DFT results

We ran rMS-RPBEl on the Au_Pt defect in Pt (platinum) [I4/mmm, No. 139] (1 in 32) (remark: doubtful: it includes the strain energy of another functional's geometry) and found that its substitutional energy is 0.4 eV.
We ran HSE06 on PPd2 [P31m, No. 157] and found that its average DOS within approximately ±0.4 eV of the Fermi level is 0.398 states/eV per atom.
We ran r2SCAN on the Fe_Mn defect in GaGeMn [P4/nmm, No. 129] (1 in 8) and found that its substitutional energy is 0.2 eV.
When Bi2O3 (P-421c) is measured, the volume is 16.88 Å³/atom (diffraction). We ran PBEsol on Bi2O3 (bismuth sesquioxide) [P31c, No. 159] and found that its volume is 15 A^3/atom.
When AlGa3P2Sb2 [P3m1, No. 156] is calculated with r2SCAN, the volume is 25 A^3/atom.
We ran r2SCAN on the (100) surface of Zr3TiO8 [Cmmm] (10.1 Å film) and found that its calculated bandgap is 2.7 eV.
When bulk Ti3Al (P63/mmc) is measured, the band gap is 0 eV (metallic, no gap). We ran HSE06 on the (10-10) surface of Ti3Al [P63/mmc] (9.9 Å film) and found that its calculated bandgap is 0.0 eV.
We ran HSE06 on the (110) surface plane of Cd2Rb2SSe2 [C2/m, No. 12] (12.2 Å film) and found that its γ_surf is 0.3 J m-2.
When Sn2YZn [P4/nmm, No. 129] is calculated with optB88-vdW, the calculated bandgap is 0.0 eV.
We ran r2SCAN on the V_Al^× defect (next to 2 Al and 3 Ni) in Al3NiY3 [P-1, No. 2] (28-atom cell) and found that its average DOS within approximately ±0.4 eV of the Fermi level is 0.771 states/eV per atom.
We ran HSE06 on the Au_Nb^× defect in AuCo4Nb [F-43m, No. 216] (24-atom cell) (remark: doubtful: the run may have ended in a false, metastable or unconverged electronic or spin state) and found that its average DOS within approximately ±0.4 eV of the Fermi level is 0.331 states/eV per atom, its electron spin polarization in an energy window around EF is -4.67 %, its cell spin magnetic moment is 28.57 μB and its largest on-site spin moment is 2.103 μB.
When MgSnYb [P-62m, No. 189] is calculated with PBEsol, the ΔHf is -0.6 eV/atom.
When Cs2MgSi [Cmcm, No. 63] is calculated with vdW-DF, the volume is 44 A^3/atom.
When the (010) surface plane of Mg2RaS3 [Immm, No. 71] (10.4 Å film) is calculated with PBEsol, the EA is 2.7 eV.
When the Y_Ga^× defect in Ga2MgY2 [P4/mbm, No. 127] (30-atom cell) is calculated with HSE06, the average DOS within approximately ±0.4 eV of the Fermi level is 0.493 states/eV per atom.
We ran PBEsol on Ni3Pd2 [Pm, No. 6] and found that its net magnetization is 0.5 μ_B/atom.